crystal; symmetry; method; remark; result; experiment
Heusler VFe2Si; -; GGA-PBEsol; doubtful; "VRH shear modulus G 67.53 GPa; VRH Young's modulus 187.0 GPa; stiffness matrix element C11 301.3 GPa; polycrystalline Poisson's ratio ν (Hill average) 0.385"; -
wurtzite InSb; -; SevenNet-l3i5 (machine-learned potential); -; "VRH shear modulus G 11.30 GPa; VRH Young's modulus 30.72 GPa; stiffness matrix element C11 53.51 GPa; stiffness matrix element C12 31.61 GPa; stiffness matrix element C13 25.79 GPa; stiffness matrix element C33 55.22 GPa"; "InSb (F-43m): shear modulus 23 GPa (isotropic average); InSb (zincblende, F-43m): Young's modulus 61.9 GPa (isotropic polycrystal average)"
Ca2SbVO6; No. 14; CHGNet 0.3.0 (machine-learned potential); -; "VRH shear modulus G 55.62 GPa; VRH Young's modulus 146.1 GPa; polycrystalline Poisson's ratio ν (Hill average) 0.313; longitudinal wave speed c_L in a polycrystal 6.569 km/s; speed of sound (shear waves, polycrystal) 3.424 km/s; Debye temperature (elastic) 495.4 K"; -
3C-Ag; -; PET-OMat-S (machine-learned potential); -; "VRH shear modulus G 21.73 GPa; VRH Young's modulus 60.22 GPa; polycrystalline Poisson's ratio ν (Hill average) 0.385; longitudinal wave speed c_L in a polycrystal 3.409 km/s; speed of sound (shear waves, polycrystal) 1.472 km/s; Debye temperature (elastic) 189.4 K"; shear modulus 27 GPa, Young's modulus 82.7 GPa (isotropic), Poisson's ratio 0.37 (polycrystal, 295 K), longitudinal speed of sound 3650 m/s (298 K), transverse speed of sound 1.59 km/s (polycrystal, 293 K), Debye temperature 215 K (representative value)
InGa3N3As; No. 156; PET-OMat-S (machine-learned potential); -; "VRH shear modulus G 52.70 GPa; VRH Young's modulus 135.9 GPa; stiffness matrix element C11 169.7 GPa; stiffness matrix element C12 72.91 GPa; stiffness matrix element C13 66.73 GPa; stiffness matrix element C33 218.0 GPa"; -
Mg2GeHfO6; No. 146; SevenNet-0+D3(BJ) (machine-learned potential); -; "VRH shear modulus G 76.47 GPa; VRH Young's modulus 196.6 GPa; stiffness matrix element C11 291.5 GPa; stiffness matrix element C12 131.3 GPa; stiffness matrix element C13 85.44 GPa; stiffness matrix element C33 216.9 GPa"; -
magnesium gallium antimonide MgGa2Sb2; No. 166; MACE-MPA-0 (machine-learned potential); -; "VRH shear modulus G 15.22 GPa; VRH Young's modulus 40.56 GPa; stiffness matrix element C11 66.66 GPa; stiffness matrix element C12 26.87 GPa; stiffness matrix element C13 29.01 GPa; stiffness matrix element C33 61.01 GPa"; -
Ru-Pt-Ni-Al compound Ru2PtNiAl4; No. 166; PET-OMat-S (machine-learned potential); -; "VRH shear modulus G 87.23 GPa; VRH Young's modulus 226.4 GPa; stiffness matrix element C11 318.5 GPa; stiffness matrix element C12 126.5 GPa; stiffness matrix element C13 113.9 GPa; stiffness matrix element C33 332.7 GPa"; -
ordered Ba0.5Sr0.5FCl; No. 166; PET-MAD-S 1.6 (machine-learned potential); -; "VRH shear modulus G 8.43 GPa; VRH Young's modulus 23.14 GPa; stiffness matrix element C11 48.24 GPa; stiffness matrix element C12 31.64 GPa; stiffness matrix element C13 25.58 GPa; stiffness matrix element C33 28.71 GPa"; -
GdTaP2Cl2; No. 166; PET-OMat-S (machine-learned potential); -; "VRH shear modulus G 13.61 GPa; VRH Young's modulus 38.22 GPa; stiffness matrix element C11 89.38 GPa; stiffness matrix element C12 72.25 GPa; stiffness matrix element C13 52.27 GPa; stiffness matrix element C33 74.97 GPa"; -
YAlO3; R3; SevenNet-l3i5 (machine-learned potential); -; "VRH shear modulus G 68.42 GPa; VRH Young's modulus 174.8 GPa; stiffness matrix element C11 261.9 GPa; stiffness matrix element C12 109.2 GPa; stiffness matrix element C13 60.52 GPa; stiffness matrix element C33 209.8 GPa"; -
Pb2Sn2S3Te; Pmmm; PET-OMat-S (machine-learned potential); -; "VRH shear modulus G 21.09 GPa; VRH Young's modulus 54.92 GPa"; -
yttrium aluminum nitride YAlN2; No. 166; PET-MAD-S 1.6 (machine-learned potential); -; "VRH shear modulus G 111.9 GPa; VRH Young's modulus 279.3 GPa; stiffness matrix element C11 331.7 GPa; stiffness matrix element C12 133.3 GPa; stiffness matrix element C13 72.33 GPa; stiffness matrix element C33 445.6 GPa"; -
B2NP; No. 187; rVV10; -; "VRH shear modulus G 39.30 GPa; VRH Young's modulus 102.7 GPa; stiffness matrix element C11 408.7 GPa; stiffness matrix element C12 226.4 GPa; stiffness matrix element C13 2.22 GPa"; -
Mn-Fe-Ni-Pt compound MnFeNi4Pt2; No. 115; PET-OMat-S (machine-learned potential); -; "VRH shear modulus G 89.36 GPa; VRH Young's modulus 223.2 GPa; stiffness matrix element C11 218.9 GPa; stiffness matrix element C12 111.1 GPa; stiffness matrix element C13 110.5 GPa; stiffness matrix element C33 233.1 GPa"; -
NaCl-type SnTe; -; GGA-PBEsol; -; "VRH shear modulus G 30.50 GPa; VRH Young's modulus 75.30 GPa; stiffness matrix element C11 137.0 GPa; stiffness matrix element C12 2.35 GPa; stiffness matrix element C44 16.80 GPa; polycrystalline Poisson's ratio ν (Hill average) 0.234"; shear modulus 20.8 GPa (isotropic average of measured elastic constants), Young's modulus 51.2 GPa (ultrasonic pulse echo), C11 112.5 GPa (298 K), C12 2.1 GPa (cubic, 293 K), C44 11.72 GPa (298 K), Poisson's ratio 0.267 (isotropic average of measured elastic constants)